First-principles data

1. platinum monoboride (space group I4/mmm): PBEsol mean atomic volume 13.6 Å³/atom; vs experimental value: PtB (P63/mmc): volume 9.91 Å³/atom (diffraction)
2. AlSn₂MgCa (space group I4̄m2): r2SCAN mean atomic volume 25.8 Å³/atom
3. AlFe₇ (space group I4/mmm): MACE-MPA-0 (machine-learned potential) mean atomic volume 11.9 Å³/atom
4. AsGaO3 (space group P4mm): rev-vdW-DF2 mean atomic volume 11.9 Å³/atom
5. SnLa (space group Pm3̄m): r2SCAN+rVV10 mean atomic volume 30.9 Å³/atom
6. ReSeTe (space group P6₃mc): r2SCAN+D3(BJ) mean atomic volume 23.4 Å³/atom
7. infinite-layer NiLaO₂: MACE-MPA-0 (machine-learned potential) mean atomic volume 13.3 Å³/atom
8. Cu₂Pd₃W (space group P4/mmm), biaxially strained by -2% in the (001) plane: PET-OMAD-S (machine-learned potential) mean atomic volume 13.5 Å³/atom